CoPdNi2Ge4 (space group Pm), -3.6% biaxial strain in the (001) plane, other dimensions held
functional: PBEsol
mean distance to the closest neighbouring atom: 2.304 angstrom
minimum distance from Ge to its nearest neighbors: 2.232 angstrom
distance from Ge to its farthest first-shell neighbor: 2.652 angstrom

wurtzite magnesium oxide (space group P6_3mc)
functional: LDA
formation enthalpy: -2.9 eV per atom
observed: MgO (periclase, Fm-3m): formation enthalpy -143.84 kcal/mol

Ga2SeS (space group P-6m2), -2.4% uniaxial strain along [1-100]
functional: PBE+D3(BJ)
computed band gap: 1.2 eV

Ca2CdZnO4 (space group Pm)
functional: HSE06@PBE
computed E_g (direct): 2.976 eV

Zn5S2Se2Te (space group I-4m2)
functional: PBEsol
remark: without LO-TO splitting
highest Γ-point phonon frequency: 302 1/cm

grattarolaite (Fe3PO7), +1.2% biaxial strain in the (0001) plane
functional: LDA
remark: not the ground state
largest atomic spin magnetic moment: 4.159 μB
observed: unstrained Fe3PO7 (rhombohedral, non-centrosymmetric, R3m): ordered moment 4.3 μB (powder, for Fe)

Ga4Se3S, atomically thin sheet
functional: GLLB-SC
average electron effective mass: 0.25 m_e

MnCoFe3Ni3 (space group P-4m2), on the lattice of MnCoPt3Ni3
functional: LDA
remark: doubtful
total magnetic moment per atom: 1.8 μB/atom